| Compound | Symmetry | System | Functional | Volume in PBEsol [Å³ per atom] | Formation energy in PBEsol [eV per atom] | expt. |
|---|---|---|---|---|---|---|
| LaRuSi2 | Cmcm | compare: structure | DFT-PBEsol | 18.67 | -0.853 | - |
| pyrochlore-type scandium disilicate | - | compare: structure | DFT-PBEsol | 9.08 | -3.227 | Sc2Si2O7 (C2/m): volume 11.47 Å³/atom (diffraction) |
| Zr3Pt3Sb4 | I-43d | compare: mixture | DFT-PBEsol | 20.55 | -0.850 | - |
| Ta4CN3 | P63/mmc | compare: mixture | DFT-PBEsol | 10.69 | -1.146 | - |